InGa2N3 (space group Imm2) by GGA-PBE => bulk modulus B 151 GPa
GeSi<sub>3</sub>C<sub>3</sub>Sn (space group #156), +1.2% isotropic strain within the (11-20) plane by PET-OMat-S (machine-learned potential) => ΔE vs. the undeformed cell 3.736 meV per atom, mean in-plane normal stress in the tension-positive convention 3.399 GPa
YH2F (space group P4/mmm) by vdW-DF-C09 => electron effective mass 0.76 mₑ
BiNbSe<sub>4</sub> (bismuth niobium selenide), sheet, uniaxial ΔL/L<sub>0</sub> = -1.5% along the in-plane direction orthogonal to a shortest lattice vector by GGA-PBE => ΔE vs. the undeformed cell 1.916 meV per atom, σ<sub>2D</sub> (uniaxial, tensile positive) -0.924 N/m
Mn<sub>4</sub>AuZn<sub>3</sub> intermetallic (space group #123), +1% [100] uniaxial strain by GGA-PBE => near-Fermi-level density of states (DOS, window half-width ≈ 0.2 eV) 0.616 states/eV per atom, spin polarization P close to the Fermi level -33.86 %, maximum local spin moment 3.630 μB, ΔE vs. the undeformed cell 0.118 meV per atom, stress along the uniaxial loading direction (positive for tension) 0.184 GPa
Mo<sub>4</sub>Te<sub>7</sub>S (space group #8), +3% isotropic strain within the (001) plane by rev-vdW-DF2 => distance from sulfur to the furthest atom in its first coordination sphere 2.469 Å, strain perpendicular to the (001) plane -1.189 %
CeRu4P12 (space group Im-3) by LDA (remark: doubtful: the gap is so narrow that the bands may be crossed or inverted) => theoretical E<sub>g</sub>^dir 0.061 eV; vs measured: band gap = 0.09 eV (filled skutterudite, resistivity)
Nb<sub>3</sub>CrCN<sub>2</sub> (space group #107), external pressure of 6 GPa by GGA-PBE => lattice parameter a 4.328 Å, c lattice constant 8.574 Å, density 7.668 g/cm^3, average distance from each atom to its closest neighbor 2.086 Å, average of the 5 shortest interatomic distances from the Cr site 2.130 Å
Mg<sub>3</sub>Ir intermetallic (space group #194), under biaxial strain of +4.5% in the (0001) plane, other dimensions fixed by r²SCAN => near-Fermi-level density of states (DOS, window half-width ≈ 0.2 eV) 0.357 states/eV per atom
FePtPd intermetallic (space group #156) by GGA-PBE (remark: not the ground state) => formation energy per atom -0.12 eV/atom
MoReS<sub>3</sub>Se (space group #25), under biaxial strain of -2.4% in the (010) plane, other dimensions fixed by rev-vdW-DF2 => average distance from each atom to its closest neighbor 2.416 Å, d<sub>min</sub>(Se–first shell) 2.530 Å, distance from selenium to the furthest atom in its first coordination sphere 2.539 Å
cubic K2SnCl6 (space group Fm-3m), +2.25% biaxial strain in the (001) plane by MS2 => theoretical E<sub>g</sub>^dir 2.957 eV
MoIrSi (space group F-43m), on the lattice of MoCoSi by GGA-PBEsol => near-Fermi-level density of states (DOS, window half-width ≈ 0.2 eV) 0.592 states/eV per atom, average band velocity magnitude at E<sub>F</sub> 4.757 10⁵ m/s
ZnCr2O4 (space group Fd-3m), -2.4% biaxial strain in the (001) plane by rigid-ion Morse (force field) (remark: not the ground state; without LO-TO splitting) => highest optical phonon frequency at Γ 872 cm⁻¹; vs measured: unstrained ZnCr2O4 (cubic spinel, Fd-3m): highest zone-centre phonon = 692 cm⁻¹ (single crystal, Raman scattering)
rutile TiO<sub>2</sub> (space group #136), -2% isotropic strain within the (001) plane by GGA-PBEsol => ΔE vs. the undeformed cell 10.55 meV per atom, mean in-plane normal stress in the tension-positive convention -7.910 GPa
MgBiVO<sub>5</sub> (magnesium bismuth vanadium oxide) (space group #14), +0.8% isotropic strain within the (001) plane by GGA-PBEsol => lattice parameter a 5.356 Å, b-axis lattice constant 11.63 Å, c lattice constant 7.828 Å, density 5.398 g/cm^3, average distance from each atom to its closest neighbor 1.854 Å, d<sub>min</sub>(V–first shell) 1.691 Å; vs measured: MgBiVO5 (P21/c): a = 5.305 Å (single crystal, single-crystal X-ray diffraction, on the paper's own axes); unstrained MgBiVO5 (P21/c): density = 5.455 g/cm³ (powder, calculated from X-ray cell, X-ray diffraction)
zinc-blende SnC (space group F-43m) by PET-MAD-S 1.6 (machine-learned potential) (remark: doubtful: it includes the strain energy of another functional's geometry) => ΔE relative to Imm2 -299.1 meV per atom
diopside (CaMgSi2O6) (space group C2/c), +1.5% uniaxial strain along [010] by rigid-ion Morse (force field) => volume per atom 11.4 Å^3/atom; vs measured: unstrained CaMgSi2O6 (C2/c): volume = 10.96 Å³/atom (297 K, diffraction)
CdTe (cadmium telluride) (space group #194) by GGA-PBE => energy relative to the rock-salt phase -32.22 meV per atom
HfZrTiSe6, sheet, -0.75% biaxial strain in its plane by HSE06 (remark: doubtful: the step to a band edge, which was taken from another method's bands, may not hold here) => ionisation energy 5.62 eV
NiCr<sub>2</sub>P<sub>2</sub>O<sub>10</sub> (space group #14) by PBE+U => lattice parameter a 6.355 Å, b-axis lattice constant 7.506 Å, c lattice constant 7.143 Å, conventional-cell β 90.10 °
BaCaHf<sub>2</sub>O<sub>6</sub> (barium calcium hafnium oxide) (space group #38) by r²SCAN (remark: doubtful: two programs disagree under PBEsol) => formation energy per atom -3.58 eV/atom
GaSc<sub>3</sub>O<sub>6</sub> (gallium scandium oxide) (space group #146) by LDA => theoretical E<sub>g</sub>^dir 4.396 eV
ScGa2AlN4 (space group Cm) by GGA-PBE => volume per atom 12.2 Å^3/atom